DFT results

tetragonal SrPb₄Bi₅Cu₅O₁₀Se₅ (No. 85)
functional: r2SCAN+rVV10
rigidity modulus: 26 GPa
elastic modulus (E): 67 GPa

orthorhombic RbKCuTaSe₄ (No. 22)
functional: r2SCAN+rVV10
rigidity modulus: 10 GPa
elastic modulus (E): 26 GPa

AgSb2Se6 (P-31m)
functional: r2SCAN+rVV10
rigidity modulus: 14 GPa
elastic modulus (E): 39 GPa

Cu2S (P43212)
functional: r2SCAN
rigidity modulus: 32 GPa
elastic modulus (E): 87 GPa

AgGaTe2 (P-4m2)
functional: r2SCAN
rigidity modulus: 17 GPa
elastic modulus (E): 45 GPa

trigonal Zr₂Pd₂N (No. 164)
functional: r2SCAN
rigidity modulus: 46 GPa
elastic modulus (E): 126 GPa

hexagonal MgNb₃O₆ (No. 189)
functional: r2SCAN
rigidity modulus: 70.8 GPa
elastic modulus (E): 184 GPa

ScRhV2O8 (Pnnm)
functional: r2SCAN+U
rigidity modulus: 51 GPa
elastic modulus (E): 130 GPa

Cu3Sn (P63/mmc)
functional: r2SCAN
rigidity modulus: 45 GPa
elastic modulus (E): 119 GPa
measured: Cu3Sn (Cmcm): Young's modulus = 108.3 GPa (polycrystal, static compression test); Cu3Sn (Pmmn): shear modulus = 41.69 GPa (293 K, from Young's modulus and Poisson's ratio measured in compression)

alpha-PbO2-type germanium dioxide
functional: PBEsol
rigidity modulus: 133 GPa
elastic modulus (E): 337 GPa
measured: GeO2 (amorphous): shear modulus = 18.7 GPa (glass, listed for glass transition range), Young's modulus = 43 GPa

cubic RaPdSi (No. 198)
functional: r2SCAN
rigidity modulus: 27 GPa
elastic modulus (E): 72 GPa

orthorhombic TiRu₂OsAl₂ (No. 51)
functional: r2SCAN
rigidity modulus: 119 GPa
elastic modulus (E): 305 GPa

MoGaAl (Amm2)
functional: r2SCAN+rVV10
rigidity modulus: 112 GPa
elastic modulus (E): 273 GPa

cubic LiCo₃Al₄ (No. 229)
functional: r2SCAN
rigidity modulus: 88 GPa
elastic modulus (E): 220 GPa

orthorhombic TiRh₃In₂ (No. 65)
functional: r2SCAN
rigidity modulus: 64 GPa
elastic modulus (E): 173 GPa

orthorhombic Gd₂Hf₃ (No. 63)
functional: r2SCAN
rigidity modulus: 34 GPa
elastic modulus (E): 87 GPa

tetragonal CsRh₈Be₂Al₄Te₂ (No. 123)
functional: r2SCAN
rigidity modulus: 57 GPa
elastic modulus (E): 139 GPa

orthorhombic MnP₄O₁₁ (No. 67)
functional: r2SCAN+U+rVV10
rigidity modulus: 15 GPa
elastic modulus (E): 39 GPa

tetragonal K₈Mg₈IrBi₇ (No. 99)
functional: r2SCAN+rVV10
rigidity modulus: 14 GPa
elastic modulus (E): 36 GPa

orthorhombic PbSn₃O₈ (No. 65)
functional: r2SCAN+rVV10
rigidity modulus: 84 GPa
elastic modulus (E): 221 GPa

LiAu2 (Cmcm)
functional: r2SCAN
rigidity modulus: 33 GPa
elastic modulus (E): 89 GPa

monoclinic Ca₂MgCrO₆ (No. 14)
functional: r2SCAN+U
rigidity modulus: 84 GPa
elastic modulus (E): 214 GPa

Sc3B4Cl (P-6m2)
functional: r2SCAN
rigidity modulus: 131 GPa
elastic modulus (E): 299 GPa

Hf6Pd16Al7 (Fm-3m)
functional: LDA
rigidity modulus: 71 GPa
elastic modulus (E): 190 GPa

monoclinic LiTa₅O₁₃ (No. 7)
functional: r2SCAN
rigidity modulus: 98 GPa
elastic modulus (E): 255 GPa

tetragonal Ga₄Al₅Sb₉ (No. 119)
functional: r2SCAN+rVV10
rigidity modulus: 33 GPa
elastic modulus (E): 83 GPa

trigonal Ta₆Au₃N₂ (No. 162)
functional: r2SCAN
rigidity modulus: 58 GPa
elastic modulus (E): 159 GPa

cubic PdInGa (No. 216)
functional: r2SCAN
rigidity modulus: 22 GPa
elastic modulus (E): 61 GPa

orthorhombic CeHf₂N₄ (No. 62)
functional: r2SCAN
rigidity modulus: 108 GPa
elastic modulus (E): 275 GPa

hexagonal Hf₃ZrN₄ (No. 194)
functional: r2SCAN
rigidity modulus: 173 GPa
elastic modulus (E): 429 GPa

monoclinic MgZr₈Al₂Pb₄N₄ (No. 6)
functional: PBEsol
rigidity modulus: 47 GPa
elastic modulus (E): 121 GPa

elpasolite Rb₂NaInF₆
functional: r2SCAN
rigidity modulus: 26 GPa
elastic modulus (E): 64 GPa